Computed values

Crystal, Space group, System, Functional, Result, observed
SrMgS2O8, "R-3, no. 148", "biaxial ε_∥ = -1.5%, (0001) plane", DFT (LDA), calculated smallest direct gap 6.139 eV, -
LaScNi2Ga2, "C2/m, no. 12", -, DFT (LDA), N(E) within ~0.4 eV of E_F 0.787 states/eV per atom, -
Ba2ZnO3, Immm, -, DFT-HSE06, formation energy -2.19 eV/atom, -
Ag2HgSiSe4, I-42m, -, PET-OMAD-S (machine-learned potential), volume 25.1 Å3/atom, -
AlB4N5, Imm2, -1% biaxial strain in the (001) plane, GFN1-xTB (tight binding), volume 6.8 Å3/atom, -
ZrAg5, Cmmm, on the lattice of ZrPd5, DFT-r2SCAN, N(E) within ~0.2 eV of E_F 0.608 states/eV per atom, -
MgIn2Se4, "I-42m, no. 121", "biaxial ε_∥ = +0.8%, (110) plane", WC, volume 28.0 Å3/atom, -
Li2RbPSe3S, "Cm, no. 8", -, PET-OMat-S (machine-learned potential), formation energy -0.85 eV/atom, -
RuCuGaAl, "F-43m, no. 216", -, DFT-HSE06, formation energy -0.36 eV/atom, -
Si2CN4, Aea2, +2.25% shear strain between [001] and [100], DFT (LDA), total energy per atom referenced to zero strain 1.711 meV per atom; σ_shear 1.844 GPa, -
ordered Mg0.5Zn0.5O, "P-6m2, no. 187", at 4 GPa, TASK, calculated band gap E_g 2.90 eV, "Mg0.5Zn0.5O (alloy, P63mc): band gap = 4.5 eV (film)"
ordered Lu2Te1.5S1.5, "Pm, no. 6", -, DFT-r2SCAN, hole conductivity effective mass (directional harmonic mean) 0.385 m₀; highest zone-center phonon frequency of the computed cell 297.7 1/cm, -
Ti3In2, "R-3m, no. 166", -, PBEsol+SOC, net magnetization 0.29 μB/atom, -
Zr2Cu2GeSiP2, P-4m2, -, DFT-PBEsol, formation energy -0.80 eV/atom, -
Hf2ZrAg, "P4/mmm, no. 123", keeping the Hf2NbAg lattice, DFT-HSE06, calculated band gap E_g 0.00 eV, -
Cd2TeO, "P-4m2, no. 115", -, TASK, N(E) within ~0.4 eV of E_F 0.170 states/eV per atom, -